potassium magnesium carbonate [R$\bar{3}$m] / optB86b-vdW, Reuss's bound, as under hydrostatic pressure / K$_0$ 54 GPa [measured: bulk modulus 57 GPa (single crystal, synchrotron single-crystal XRD in a diamond-anvil cell)]
SrIn2As2 [P63/mmc] / vdW-DF-cx / K$_0$ 48 GPa
sellaite (magnesium fluoride) / LDA / K$_0$ 112 GPa [measured: bulk modulus 99.6 GPa (rutile, isothermal, ultrasonic)]
SrGeO3 [Pm-3m] / LAK / K$_0$ 185 GPa [measured: bulk modulus 203 GPa (powder, synchrotron X-ray diffraction at 22-55 GPa)]
lutetium [P6$_3$/mmc] / BLYP / K$_0$ 45 GPa [measured: bulk modulus 47.6 GPa (hcp)]
α-tungsten monoboride [I4$_1$/amd] / revPBE+D3 / K$_0$ 369 GPa [measured: bulk modulus 381 GPa (powder, radial X-ray diffraction in a diamond anvil cell to 36 GPa)]
BaO$_{11}$V$_6$ [P6$_3$/mmc] / r2SCAN+U, Reuss's bound at 300 K / K$_0$ 180 GPa
C15 Al$_2$Ca / optB88-vdW / K$_0$ 57 GPa [measured: bulk modulus 47 GPa]
orthorhombic lead hafnate [Pbam] / PBE0 / K$_0$ 129 GPa [measured: bulk modulus 142 GPa (orthorhombic perovskite)]
antifluorite sodium sulphide [Fm$\bar{3}$m] / PBEsol, Reuss's bound at 300 K, on the crystal relaxed again in that / K$_0$ 27 GPa [measured: bulk modulus 49.4 GPa (antifluorite, isothermal, literature value used as model input)]
hexagonal close-packed thulium / revTPSS / K$_0$ 48 GPa [measured: bulk modulus 46.2 GPa (hcp)]
wolframite-type magnesium tungstate / MS2 / K$_0$ 150 GPa [measured: bulk modulus 160 GPa (wolframite, powder, high-pressure x-ray diffraction)]
Nb2SnC MAX phase [P63/mmc] / optB86b-vdW / K$_0$ 169 GPa [measured: bulk modulus 180 GPa (MAX phase)]
lutetium nickel borocarbide [I4/mmm], using the r²SCAN-relaxed structure / RPA / K$_0$ 190 GPa
magnesium silicide [Fm$\bar{3}$m] / HSE06 / K$_0$ 58 GPa [measured: bulk modulus 55 GPa]
kosmochlor (CrNaO$_6$Si$_2$) / revTPSS / K$_0$ 120 GPa [measured: bulk modulus 134 GPa (with a fitted pressure derivative of 2.0, by high-pressure x-ray diffraction, on a single crystal)]
Nb4AlC3 [P63/mmc] / PBE0 / K$_0$ 239 GPa
titanium silicon carbide MAX phase / PET-OMat, Reuss's bound at 300 K, on a structure that the potential relaxed and DFT didn't / K$_0$ 176 GPa [measured: bulk modulus 206 GPa (MAX phase)]
gamma-CuBr [F-43m] / r2SCAN, Reuss's bound at 300 K / K$_0$ 47 GPa [measured: bulk modulus 36.6 GPa (powder, high-pressure neutron diffraction)]
mullite-type AlBO$_4$Pb / revPBE, Reuss's bound, as under hydrostatic pressure / K$_0$ 57 GPa
RhAs3 [Im-3] / rev-vdW-DF2 / K$_0$ 120 GPa [measured: bulk modulus 130 GPa (skutterudite)]
slaked lime [P$\bar{3}$m1] / r2SCAN+rVV10, Reuss's bound, as under hydrostatic pressure / K$_0$ 40 GPa [measured: bulk modulus 39.6 GPa (trigonal portlandite (brucite group), single crystal, Brillouin spectroscopy)]
zinc-blende cadmium telluride [F$\bar{4}$3m] / PET-OMAD, Reuss's bound at 300 K, on a structure that the potential relaxed and DFT didn't / K$_0$ 39 GPa [measured: bulk modulus 42.1 GPa]
rock-salt magnesium sulfide / revPBE+D3 / K$_0$ 84 GPa [measured: bulk modulus 78.9 GPa]